HSE06 run on Ni7Al (I4/mmm), +0.75% biaxial strain in the (100) plane (remark: doubtful) finished: strain energy per atom = -1.488 meV atom⁻¹, ⟨σ∥⟩ (tension positive) = 1.854 GPa
HISS run on intermetallic Sr2ZnAl6 (C2/m, monoclinic), at the lattice parameters of Ca2ZnAl6 finished: density of states within about 0.2 eV of the Fermi energy = 0.276 states/eV per atom
SCAN+rVV10 run on yttrium cobalt palladium carbide (Y2CoPdC) (P4/mmm, tetragonal) finished: formation energy = -0.62 eV atom⁻¹
LDA run on palladium iridium silicide (PdIr2Si2) (P-3m1, trigonal) finished: volume per atom = 14.1 Å3/atom
HSE06 run on hafnium vanadium oxide (HfV2O4) (I41/amd, tetragonal) finished: volume per atom = 10.4 Å3/atom
r2SCAN run on KNaS2O5 (P21/m, monoclinic) finished: formation energy = -1.64 eV atom⁻¹
AM05 run on intermetallic Ti4CuAg (P4/mmm, tetragonal), at the lattice parameters of Ti4AuAg finished: density of states within about 0.2 eV of the Fermi energy = 0.688 states/eV per atom
r2SCAN run on radium strontium hafnium oxide (Ra2SrHf2O7) (I4/mmm, tetragonal) finished: theoretical direct gap Eg,dir = 4.245 eV
LDA run on intermetallic Pt10InSn (C2/m, monoclinic) finished: density of states within about 0.4 eV of the Fermi energy = 0.860 states/eV per atom
OFR2 run on Al4AsBi3 (P-43m, cubic) finished: formation energy = -0.08 eV atom⁻¹
SevenNet-l3i5 (machine-learned potential) run on BiNbO4 (Cmc21) finished: volume per atom = 14.6 Å3/atom [measured: BiNbO4 (P-1): volume 13.55 Å³/atom (diffraction)]
LDA run on TiIrCuGa (F-43m) finished: density of states within about 0.2 eV of the Fermi energy = 0.810 states/eV per atom, Fermi-surface average of vF = 2.895 10⁵ m/s